PBEsol predicts that IrRuNi2Si4 [Pm] has a heat of formation of -0.6 eV per atom. LDA gives CsCl-type HgMn a density of states within about 0.4 eV of the Fermi energy of 0.657 states/eV per atom and a largest on-site spin moment of 3.760 Bohr magnetons. Experimentally, it has an ordered moment of 3.9 μB (for Mn, neutron diffraction). PBEsol predicts that HfSiC$_2$ [P6$_3$mc] has a conduction-band effective mass of 0.50 mₑ. PET-MAD-S 1.6 (machine-learned potential) predicts that L12 PdCu3 [Pm-3m] has a bulk modulus K of 137 GPa. WC gives marcasite-type FeSe2 [Pnnm] (+1% biaxial strain in the (010) plane) (remark: without LO-TO splitting) a highest-frequency Γ mode without LO–TO splitting of 312 cm⁻¹. r2SCAN predicts that ordered Mg$_{0.25}$Cd$_{0.25}$Zn$_{0.5}$O [Pmm2] (-3% (100) biaxial strain, out-of-plane dimension fixed) (remark: doubtful) has a hole effective mass m$_h$* harmonically averaged over directions of 0.723 mₑ. LDA predicts that cubic ZrBaO$_3$ [Pm-3m] has a min. optical phonon freq. at Γ (imag. as negative) of 101.0 cm⁻¹, an ε$_∞$ (isotropic average) of 4.923, a direction-averaged n(0) of 2.219 and a n$_e$ − n$_o$ of 0.000. As measured, it has an electronic permittivity of 4. PW91 predicts that zinc-blende GaP [F-43m] has a V/N of 21 A^3/atom. Experimentally, it has a volume of 20.24 Å³/atom (diffraction). vdW-DF-C09 gives TiWO5 [Amm2] (+2.4% biaxial strain in the (001) plane, other dimensions held) (remark: doubtful) a density of states within about 0.2 eV of the Fermi energy of 0.094 states/eV per atom. PBE predicts that ordered Ta$_{1.5}$Nb$_{1.5}$C$_2$ [P3m1] has a heat of formation of -0.6 eV per atom. PET-OMAD-S (machine-learned potential) predicts that ZrSi$_3$C$_2$Ge$_2$ [P3m1] (remark: doubtful: it includes the strain energy of another functional's geometry) has a heat of formation of 0.1 eV per atom. HSE06@PBE gives a two-dimensional crystal of ordered In$_{0.5}$Ga$_{0.5}$S$_{0.25}$Se$_{0.75}$ (in-plane ε$_{xx}$ = ε$_{yy}$ = +0.75%) (remark: doubtful) an electron affinity χ of 4.0 eV. MACE-MPA-0 (machine-learned potential) gives AsPO$_5$ [Cc] a heat of formation of -1.6 eV per atom. PBE predicts that NaSi [C2/c] (remark: doubtful) has a conduction-band effective mass of 0.34 mₑ. PBEsol predicts that NiCoWSi$_6$ [P3m1] has a volumetric mass density of 6.336 g/cm^3, a mean nearest-neighbor separation of 2.306 Å, a lattice parameter along the a axis of 3.695 Å, a c-axis lattice parameter of 10.42 Å and an average nearest-neighbor distance at the 8-coordinate W site of 2.574 Å. rigid-ion Morse (force field) gives cubic ZrO$_2$ [Fm-3m] (at 3 GPa) (remark: without LO-TO splitting) a highest-frequency Γ mode without LO–TO splitting of 725 cm⁻¹. In the lab, ZrO2 (monoclinic, P21/c) at ambient pressure shows a highest zone-centre phonon of 753 cm⁻¹ (powder, Raman spectroscopy). PBEsol predicts that B20 AlPt [P213] (remark: doubtful) has a density of states within about 0.2 eV of the Fermi energy of 0.167 states/eV per atom. PBEsol predicts that ordered Zr$_{0.5}$Hf$_{0.5}$O$_2$ [P2$_1$/c] has a shortest Hf nearest-neighbour distance of 2.082 Å and a maximum first-shell bond length around hafnium of 2.087 Å. PBEsol gives Hf2Zr2CN3 [Imm2] a heat of formation of -1.8 eV per atom. PBEsol predicts that Cs2SiSe3 [C2/m] has a hole effective mass m$_h$* harmonically averaged over directions of 1.444 mₑ. HSE06 predicts that Ba2PbZrO6 [P4/mmm] has a calculated direct gap E$_g$,dir of 3.193 eV. PBEsol gives TlAuTe$_2$ [I-4m2] a density of states within about 0.2 eV of the Fermi energy of 0.495 states/eV per atom and a mean Fermi speed of 6.499 10⁵ m/s. HSE06 gives NbTaScYO$_8$ [P2] (-3.6% axial strain in the [001] direction) a calculated E$_g$ of 5.3 eV. PBEsol predicts that MgZn3Se4 [R3m] has a conduction-band effective mass of 0.11 mₑ.